Measurements on CeC2 (I4/mmm) find a formation enthalpy of -97.1 kJ/mol (tetragonal, 298 K). Within revPBE+D3, tetragonal CeC2 is found to have a formation enthalpy of -0.1 eV per atom.
Ba2TbNbO6 in I4/m was studied in BLYP, where its formation enthalpy equals -3.2 eV per atom.
When TiCoO3 (R-3) is measured, the static permittivity is 19.5 (ceramic, at microwave frequency). ilmenite-type TiCoO3 was studied in BLYP, where its static dielectric constant equals 32.
Experimentally, CaSiN2 (Pbca) has a = 5.123, b = 10.207, c = 14.823 Å (150 K, diffraction, on the paper's own axes). CaSiN2 in Pbca, no. 61 was studied in revPBE, where its cell parameter a equals 5.205 Å, its b lattice parameter equals 10.357 Å and its c equals 14.920 Å.
Within BEEF-vdW, the chromium fluoride CrF3 in R-3c, no. 167 is found to have a cell volume per atom of 13 Å³/atom.
When PtHg2 (P4/mmm) is measured, the Debye temperature is 167 K (tetragonal, from two-phase Hg63Pt37 sample, Mössbauer recoil-free fraction). Within optB88-vdW, intermetallic PtHg2 in P4/mmm, no. 123 is found to have a longitudinal velocity of sound of 2.89 km s⁻¹, a transverse sound velocity of 1.30 km s⁻¹ and a characteristic Debye temperature Θ of 150 K.
Measurements on TiBa2Ge2O8 (Cmm2) find a volume of 15.61 Å³/atom (diffraction). Within r2SCAN+D3, TiBa2Ge2O8 in Cmm2, no. 35 is found to have a cell volume per atom of 16 Å³/atom.
As measured, KCN (Pmmn) has a = 4.2 Å (neutron diffraction, on the paper's own axes). antiferroelectric KCN was studied in HSE06 hybrid DFT, where its cell parameter a equals 4.236 Å, its b lattice parameter equals 6.180 Å and its c equals 5.306 Å.
In experiments on Al3Sc2Y3O12 (Ia-3d), a = 12.324 Å. YSAG (Al3Sc2Y3O12) was studied in vdW-DF3-opt2, where its cell parameter a equals 12.337 Å.
In experiments on KNbO3 (perovskite, Amm2), the bulk modulus is 138 GPa. KNbO3 in Pm-3m was studied in LAK, where its incompressibility equals 191 GPa.
Experiment gives Ni3TeO6 (R3) a volume of 10.37 Å³/atom (292 K, diffraction). Within revTPSS, Ni3TeO6 in R3, no. 146 is found to have a cell volume per atom of 10 Å³/atom.
AlB2-type MnB2 in P6/mmm, no. 191 was studied in r2SCAN meta-GGA, where its cohesive energy E_coh equals 5.52 eV per atom.
Within BEEF-vdW, Rh2FeSn in I4/mmm is found to have a formation enthalpy of -0.3 eV per atom.
Within RPBE, LiGaO2 in Pna21 is found to have an elastic modulus C33 of 144 GPa, an elastic modulus C44 of 48.1 GPa and an elastic modulus C66 of 50.6 GPa.
Measurements on AlNi (Pm-3m) find a C44 of 116.8 GPa (single crystal). β-AlNi was studied in MS2, where its elastic modulus C33 equals 219 GPa, its elastic modulus C44 equals 129 GPa and its elastic modulus C66 equals 129 GPa.
Measurements on Tm (P63/mmc) find a Young's modulus of 75.5 GPa (hcp), a Poisson's ratio of 0.217 (hcp), a C11 of 92.5 GPa (ultrasonic velocities at room temperature), a C12 of 33.5 GPa (ultrasonic velocities at room temperature) and a C33 of 81.5 GPa (ultrasonic velocities at room temperature). hcp Tm in P63/mmc, no. 194 was studied in r2SCAN meta-GGA, where its isotropic modulus of elasticity E equals 80.3 GPa, its ν_iso equals 0.210, its elastic modulus C11 equals 94.0 GPa, its elastic modulus C12 equals 32.4 GPa, its elastic modulus C13 equals 18.3 GPa and its elastic modulus C33 equals 90.2 GPa.